First-principles data

Calculations on monoclinic silver gallium selenide Ag2GaSe3 (No. 9) with r²SCAN+rVV10 yield a compression modulus of 60 GPa.
Calculations on orthorhombic titanium tantalum boride TiTaB3 (No. 63) with DFT (r2SCAN) yield a ΔHf of -1.01 eV atom⁻¹.
Calculations on dilute-limit Re incorporation in tetragonal Fe-Ir compound FeIr4 (No. 87) with DFT (r2SCAN) yield a rhenium heat of solution of -0.43 eV, a ΔH_sol(Re) at saturation of 0.33 eV and a ΔV per Re atom of 2.3 Å³.
With r²SCAN+rVV10, we obtain for the (1 1 2) facet of orthorhombic Ti-V-Mo compound TiV2Mo (No. 71) an electron work function of 4.66 eV.
Calculations on the (1 0 1) facet of orthorhombic strontium gallium arsenide SrGaAs (No. 62) with RPBE yield an Ead of H using RPBE of -0.02 eV.
Calculations on double perovskite Sr2CoNbO6 (No. 225) with r²SCAN+U yield a ΔHf of -2.80 eV atom⁻¹.
With hybrid DFT (HSE06), we obtain for orthorhombic GeO (No. 19) a calculated smallest valence-to-conduction band separation at the same k-point of 1.68 eV, a calculated Eg (with SOC) of 1.67 eV, a calculated density of 4.67 g/cc and an energy relative to the most stable decomposition products of 177 meV per atom.
With HSE06 with spin-orbit coupling where it matters, averaged at 300 K, over all directions, we obtain for ThB4O8 (C2/c) a HSE06 mean hole effective mass mh* of 3.25 m_e.
With r²SCAN+rVV10, we obtain for fcc Ca (Fm-3m) a cell volume per atom of 42.7 A^3/atom. Experiment gives it a volume of 43.63 Å³/atom (299 K, diffraction).
With DFT (r2SCAN), we obtain for Li2BaGeTe4 (I-42m) a calculated density of 4.70 g/cc, an energy relative to the most stable decomposition products of -9 meV per atom and an energy of cohesion of 3.30 eV atom⁻¹.
With derived from r²SCAN+rVV10, and from the RPA on the lowest face (on RPBE's orbitals, with r²SCAN+rVV10's relaxation), we obtain for rhombohedral MgCN2 (No. 166) a Griffith fracture toughness (RPA) of 0.296 MPa √m.
With hybrid DFT (HSE06), we obtain for cubic MoS7F48 (No. 229) a calculated band-gap energy of 5.77 eV.
Calculations on the (1 0 0) facet of monoclinic barium strontium chromium oxide Ba7Sr8CrO16 (No. 12) with DFT (r2SCAN) yield an E_surf of 0.85 J/m2.
With DFT (r2SCAN), we obtain for the (1 3 1) facet of orthorhombic Pa-Zr-Co compound PaZrCo (No. 70) (without spin polarization) an electron work function of 3.94 eV.
With DFT (r2SCAN), we obtain for Mo16Ni31Os (Fmm2) a shear elastic modulus of 102 GPa and an elastic modulus (E) of 271 GPa.
With DFT (r2SCAN), we obtain for cubic HeY2O3 (No. 206) (without spin polarization) a calculated density of 4.98 g/cc and an energy of cohesion of 5.90 eV atom⁻¹.